Calculated properties

With r²SCAN, we obtain for wolframite-type FeWO₄ a cell volume per atom of 11.0 Å^3/atom. As measured, it has a volume of 11.26 Å³/atom (diffraction).

With HSE06+D3, we obtain for C14H14Cl2N2OCd (space group P-1) a cell volume per atom of 11.2 Å^3/atom. Experimentally, C14H14Cl2N2OCd (P-1) has a volume of 11.64 Å³/atom (293 K, diffraction).

Calculations on FeCo3Si2 (space group Cm) (Cm order with 38% unlike pairs) with r²SCAN (remark: doubtful: the cell isn't fully relaxed) yield a cell volume per atom of 10.7 Å^3/atom.

With r²SCAN, we obtain for rhombohedral Ru₂CoAl₄ (space group R3̄m, rhombohedral) a cell volume per atom of 14.1 Å^3/atom.

Calculations on cubic Pd₆BBi₂ (space group Fm3̄m, cubic) with GGA-PBEsol yield a cell volume per atom of 16.2 Å^3/atom.

Calculations on hexagonal CeZnIn (space group P6₃/mmc, hexagonal) with SevenNet-0 (machine-learned potential) yield a cell volume per atom of 23.4 Å^3/atom.

With PET-MAD-S 1.6+D3(BJ) (machine-learned potential), we obtain for trigonal ordered BiSI₀.₅Cl₀.₅ (space group P3m1, trigonal) a cell volume per atom of 30.2 Å^3/atom.

Calculations on hexagonal AgInAl₂O₄ (space group P6̄m2, hexagonal) with r²SCAN yield a cell volume per atom of 11.4 Å^3/atom.

With SevenNet-0+D3(BJ) (machine-learned potential), we obtain for monoclinic ordered Ga₀.₇₅Al₀.₂₅P (space group Cm, monoclinic) a cell volume per atom of 20.2 Å^3/atom.

With optPBE-vdW, we obtain for monoclinic Y₃In₄Al₂ (space group C2/m, monoclinic) a cell volume per atom of 24.1 Å^3/atom.

Calculations on trigonal Bi₂SbTe₃ (space group P3̄m1, trigonal) (-1.5% uniaxial strain along [0001]) with r2SCAN+D3(BJ) yield a cell volume per atom of 33.7 Å^3/atom.

With r²SCAN, we obtain for tetragonal Au₄Ge (space group I4/m, tetragonal) a cell volume per atom of 17.6 Å^3/atom.

Calculations on infinite-layer SrCuO2 (space group P4/mmm) (-2.4% biaxial strain in the (100) plane) with MACE-MPA-0 (machine-learned potential) yield a cell volume per atom of 13.2 Å^3/atom.

With HSE06, we obtain for 14H-SiC a cell volume per atom of 10.3 Å^3/atom. In experiments on SiC (P3m1), the volume is 10.35 Å³/atom (diffraction).

With r²SCAN, we obtain for orthorhombic TaCoPtAl₅ (space group Pmm2, orthorhombic) a cell volume per atom of 14.4 Å^3/atom.

With PET-OMat-S (machine-learned potential), we obtain for monoclinic ordered Sn₂CdSe₁.₅Te₁.₅ (space group P2/m, monoclinic) (at 2 GPa) a cell volume per atom of 27.8 Å^3/atom.